DFT results

When monoclinic In₂Al₆As₅N₃ in Pm is calculated with PBEsol, the formation energy is -0.43 eV per atom. When cubic Hf₄Ni₄Si₃Ge in P-43m is calculated with MACE-MPA-0 (machine-learned potential), the formation energy is -0.76 eV per atom. When Sc3Al2InN6 in Cm is calculated with r2SCAN, the formation energy is -1.45 eV per atom. We ran RPBE on monoclinic NiCu₅ in C2/m (remark: doubtful: it includes the strain energy of another functional's geometry) and found that its formation energy is 0.05 eV per atom. We ran r2SCAN on Hf2N2O in Cm (remark: doubtful: it includes the strain energy of another functional's geometry) and found that its formation energy is -2.48 eV per atom. When beta-trilithium arsenate is calculated with PBE (remark: doubtful: it includes the strain energy of another functional's geometry), the formation energy is -1.89 eV per atom. Measurements on it find a formation enthalpy of -1702 kJ/mol (298 K, Barin's thermochemical tables). When rhombohedral MoPBr in R3m is calculated with PBE+D3(BJ), the formation energy is -0.32 eV per atom. When monoclinic IrPt₃Ge₂Si₂ in Pm is calculated with PET-MAD-S 1.6 (machine-learned potential), the formation energy is -0.59 eV per atom. When triclinic Pd₄TeSe₃S₄ in P1 is calculated with PBEsol, the formation energy is -0.29 eV per atom. When MgZn2HgTe4 in I-42m is calculated with PBEsol, the formation energy is -0.43 eV per atom. We ran PBEsol on orthorhombic LaSO in Cmce and found that its formation energy is -2.71 eV per atom. When α-InI₃O₉ is calculated with PBE (remark: doubtful), the formation energy is -0.61 eV per atom.